Calculated properties

1. Cu2HgSnSe2S2 [C2]: optB86b-vdW calculated VBM–CBM gap 0.00 eV
2. Ag2 Be1 Si1 Te4 [I-4]: HSEsol, of the electrons alone, at long wavelengths birefringence magnitude 0.027, refractive index n 2.898
3. chalcopyrite MgSnP2, (103) slab: r2SCAN meta-GGA E_surf 0.86 J m⁻²
4. Mg1 Ni3 O6 [P-1]: r2SCAN meta-GGA net magnetization 0.00 μB per atom
5. As1 O1 Y1 Zn1 [P4/nmm]: HSE06 hybrid DFT calculated lowest direct bandgap 1.81 eV, calculated E_gap with SO coupling 1.71 eV, calculated density 5.89 g cm⁻³, decomposition energy ΔEd (compound minus competing phases) -15 meV atom⁻¹; vs measured: band gap 1.9 eV (optical)
6. Au3 In5 Pr2 [Cmc21]: r2SCAN meta-GGA shear modulus 35 GPa, elastic modulus (E) 92 GPa
7. Mg3 Rh3 Sn1 [R-3m]: r2SCAN meta-GGA calculated VBM–CBM gap 0.00 eV
8. kesterite Ag2ZnGeS4: r2SCAN meta-GGA r2SCAN phonon thermal conductivity in the a direction at 300 K from Boltzmann transport theory 0.81 W/(m K), lattice thermal cond. κ_latt ∥ b (T = 300 K, r2SCAN, Boltzmann eq.) 0.81 W/(m K), c-axis κ_lat at 300 K from first-principles Boltzmann transport (r²SCAN) 0.66 W/(m K), phonon mean free path at 50% cumulative lattice thermal conductivity at 300 K (BTE, r2SCAN) 8.4 nm, isotropic average of the lattice thermal conductivity tensor at 300 K without isotopic disorder (phonon Boltzmann equation, r2SCAN meta-GGA) 0.76 W/(m K), τ_4ph⁻¹/τ_tot⁻¹ for heat-carrying modes (r2SCAN-BTE, T = 300 K) 31.7 %
9. Ba2Cd3In [Cm]: r²SCAN+rVV10 calculated density 6.40 g cm⁻³, decomposition energy ΔEd (compound minus competing phases) 3 meV atom⁻¹, E_coh 2.29 eV/atom, DOS at EF 0.63 per eV per atom
10. LaRh3P [P4mm], (001) surface: r2SCAN meta-GGA E_surf 1.72 J m⁻²
11. L21 Cu2MnAl: r²SCAN, for the best-conducting or the mean polarisation (remark: above a zero of ε1 at 2.41 eV that is too damped to count) lowest plasmon energy for the electric field along the most conductive direction or averaged over directions 15.17 eV
12. Nb2 Ta2 Ti1 [C2/m]: r2SCAN meta-GGA net magnetization 0.00 μB per atom